Simulation summary

Crystal, Space group, System, Functional, Remark, Calculated VBM–CBM gap [eV], experimental value
Al1 In8, -, "(100)-oriented film, ≈10 Å thick, In → Ga substitution at the outermost In sites", r2SCAN, -, 0.0, -
Br1 H1 Na2 O1, "P2_1/m, monoclinic", "(010) facet, 7.4 Å thin film", r2SCAN, -, 4.4, -
S3 Se2 Te1 Zr3, "Cm, monoclinic", -, HSEsol, -, 0.5, -
Hg1 In6 Te4, "P-1, triclinic", "(110) facet, 12.1 Å thin film", r2SCAN+SOC, -, 0.0, -
Mo2 Nb1 W1, "Immm, orthorhombic", "(100) facet, 9.5 Å thin film", r2SCAN+SOC, -, 0.0, -
NiPdGe, P-62m, -, optB86b-vdW, -, 0.0, -
Mg1 Pb1 Se2, "C2/m, monoclinic", "(100) facet, 4.0 Å thin film", HSE06, -, 2.8, -
La1 Ni1 Rh1 Sb1 Sn1, "P4/nmm, tetragonal", "(100) facet, 6.6 Å thin film", HSE12s+SOC, -, 0.0, -
Ag1 Sr2, "C2/m, monoclinic", "(110) facet, 12.0 Å thin film", HSE06, -, 0.0, -
Ni6 Se1 Sn1 Te1, "I4mm, tetragonal", -, BEEF-vdW, -, 0.0, -
Sc2Au3Ag, P4mm, "(110) surface, 9.9 Å film", HSEsol, -, 0.0, -
delafossite AgInO2, R-3m, -, evGW0@PBEsol, -, 1.6, "band gap 2.05 eV (3-layer polytype, powder, diffuse reflectance)"
Br2 Cl4 Cs2 Zr1, "C2/m, monoclinic", "(100) facet, 12.8 Å thin film", HSEsol, -, 4.5, -
ordered InAs0.5Sb0.5, "I-42d, tetragonal", "(110) facet, 6.7 Å thin film", r2SCAN, -, 0.5, "InAs0.5Sb0.5 (alloy, zinc blende, F-43m): band gap 0.11 eV (film, 5 K, magneto-infrared transmission)"
N1 Nb1 Ta1, "P2_1/m, monoclinic", -, optB88-vdW, -, 0.0, -
Hg2 Yb1, -, "(11-20)-oriented film, ≈10 Å thick, Hg → Mg substitution at the outermost Hg sites", HSE06, -, 0.0, -
Cd5S3Te2, R3m, "(11-20) surface, 8.6 Å film", PBEsol, -, 1.4, "CdS0.6Te0.4 (alloy): optical gap 1.54 eV (film, direct allowed transition, Tauc plot)"
ordered Cd0.5Zn0.5S0.75Se0.25, "R3m, rhombohedral", "(11-20) facet, 4.0 Å thin film", HISS, -, 3.7, -
AgCd2AlO4, I-42m, "(100) surface, 7.6 Å film", HSE06, -, 1.6, -
Ga1 Ge1 Sb1 Se1, "P3m1, trigonal", "two-dimensional (2D) nanosheet, 1L", HSE06+D3, -, 1.3, -
Co3 Ni2 Pt1, -, "(100)-oriented film, slab thickness of about 11 Å, indexed in the ordered cell, Ni atoms nearest the surface replaced with Fe", PBEsol, -, 0.0, -
Sn1 Te4 Zr1, "Imma, orthorhombic", "(110) facet, 8.4 Å thin film", HSE06, -, 0.3, -
hexagonal Pd2Ge, P-62m, -, rSCAN, -, 0.0, -
La1 Zn4, "Cmcm, orthorhombic", "(110) facet, 5.3 Å thin film", PBEsol, -, 0.0, -
Cu2CdGeSe3S, Cm, -, r2SCAN, -, 0.3, -
Ag3 Cu1 La4, "P4/mmm, tetragonal", "(110) facet, 5.2 Å thin film", HSE06, -, 0.0, -
Ag8 Au3, -, "(100)-oriented film, ~9 Å thick ({510} of the parent cubic lattice), outermost Ag replaced by Zn", HSE06, -, 0.0, -
Ba3Sr2In4, P-3m1, "(10-11) surface, 9.2 Å film", HSE06, -, 0.0, -
Br2 Yb1, "Pnnm, orthorhombic", "(110) facet, 9.3 Å thin film", HSE06, doubtful: two programs disagree under PBEsol; 4f levels left out, 5.4, -
SbVS4, P2/m, "sheet, 2 layers", r2SCAN+D3(BJ), -, 0.0, -
La2AsSe, P4/mmm, "(110) surface, 15.2 Å film", HSE06, -, 0.0, -
Sb6 Se4 Te5, "C2/m, monoclinic", "two-dimensional (2D) nanosheet, 2 layers thick", HISS, -, 0.5, -